formula; symmetry; functional; atomic volume [Å3/atom]; expt.
Tl2Ba3Se4; P-3m1; r²SCAN+rVV10; 35; -
CrH(NH2)2; C2/c; r²SCAN+rVV10; 8; -
NiPd2Hg; P4/mmm; r2SCAN; 15; -
EuMo6S8; R-3; r2SCAN; 19; volume 18.62 Å³/atom (112 K, diffraction)
AcBC2N2; P-1; r2SCAN; 15; -
TlMnCrO4; P2_1/m; r²SCAN+rVV10; 13; -
Cs2P4Se11; C2; r²SCAN+rVV10; 30; -
CuB5S4; I-4; r2SCAN; 12; -
Li2ZrS3; C2/c; PBE; 18; -
NdZnPO; R-3m; PBE; 18; -
GeSiHF7; R3m; rev-vdW-DF2; 16; -
Ti3In; I4/mmm; r2SCAN; 18; -
Cs2CdTcBr6; Fm-3m; r2SCAN; 34; -
Lu8B18O27Cl24; P31m; r²SCAN+rVV10; 18; -
Sr2NbO3N; Aem2; r²SCANh; 15; -
cubic perovskite rubidium zinc fluoride; -; PBE; 15; RbZnF3 (P63/mmc): volume 14.50 Å³/atom (diffraction)
TlAgS; P4/nmm; r²SCAN+rVV10; 23; -
nickel chloride; R-3m; HSE06; 23; volume 20.31 Å³/atom (diffraction)
La2Cu2Sb3As; P4mm; r²SCAN+rVV10; 24; -
Fe2Rh3O8; C2/m; r²SCAN+U; 12; -
LiLu2CuTe4; P3m1; r2SCAN; 29; -
antimony trioxide; P2_1/m; r²SCAN+rVV10; 18; Sb2O3 (Fd-3m): volume 17.10 Å³/atom (diffraction)
CaCrF7; Imma; r²SCAN+U; 17; -
CmPt; Cmcm; r2SCAN; 23; -